Calculated properties

crystal	symmetry	case	functional	remark	formation energy [eV atom⁻¹]	measured
NiPd	#59	FM	r²SCAN	doubtful: it includes the strain energy of another functional's geometry	0.04	-
CdNaO2	#123	-	SevenNet-0 (machine-learned potential)	-	-0.93	-
S5SbTa	#107	-	GGA-PBE	-	-0.20	-
CdS4TeZn4	#160	-	PET-OMat-S (machine-learned potential)	-	-0.65	-
C3Hf2V	#11	-	GGA-PBEsol	-	-0.74	-
GePdPt	#38	-	PW91	doubtful: it includes the strain energy of another functional's geometry	-0.38	-
Si2TiV	#47	-	LDA	-	-0.49	-
HfMoSe2Te2	-	free-standing 2D crystal	MACE-MPA-0 (machine-learned potential)	-	-0.67	-
AgInSSe	#9	-	LDA	-	-0.42	-
Ge3Ti5	#193	-	PET-OMat-S (machine-learned potential)	-	-0.70	formation enthalpy -558.4 kJ/mol (powder, 298 K, Knudsen effusion mass spectrometry)
GePtSe2	#99	-	rVV10	-	-0.03	-
Cd2HfO6Ti	#146	-	GGA-PBE	-	-2.35	-
AgH8Li3N4	#82	-	vdW-DF-C09	doubtful: it includes the strain energy of another functional's geometry	-0.48	-
ordered W0.5Mo0.5O3	#63	100% unlike-species pairs, Cmcm ordering	SCAN	doubtful: it includes the strain energy of another functional's geometry	-2.17	-
CuF2K	#123	-	SevenNet-l3i5 (machine-learned potential)	-	-1.69	-
O3SnZn	#8	-	GGA-PBE	-	-1.26	-
C5Si3Ti2	#160	-	MACE-MPA-0 (machine-learned potential)	-	-0.17	-
Al3MoNiPt	#38	-	GGA-PBEsol	-	-0.56	-
GaScN2	Cm	-	PET-MAD-S 1.6 (machine-learned potential)	-	-1.23	-
Co3PtSi8	Pmmm	-	GGA-PBEsol	-	-0.57	-
AsCuO	#62	-	LDA	-	-0.54	-
N2OZr2	#9	-	revTPSS	doubtful: it includes the strain energy of another functional's geometry	-2.09	-
Se2TaTe2Y	#187	-	PBE+D3(BJ)	-	-0.72	-
InN6Sc3Y2	#8	-	PET-OMat-S (machine-learned potential)	-	-1.49	-
HfO6Pb2Sn	#123	-	r²SCAN	-	-2.21	-
ReSeTe3W	#6	-	LAK	doubtful: it includes the strain energy of another functional's geometry	0.01	-
HgPb2SeTe2	#107	-	r²SCAN	-	-0.36	-
delta-GaSe	#186	-	PBE+D3(BJ)	-	-0.56	GaSe (phase not stated): formation enthalpy -38 kcal/mol (298 K)
CaSrHf2O6	P4/mmm	-	LDA	doubtful: it includes the strain energy of another functional's geometry	-3.79	-
Ba2NbO6Sn	#123	-	SevenNet-l3i5 (machine-learned potential)	-	-2.47	-
Hf2TiIrSi4	Pm	-	PET-OMAD-S (machine-learned potential)	-	-0.67	-
Na2NbO4Zn	#187	-	PW91	-	-1.82	-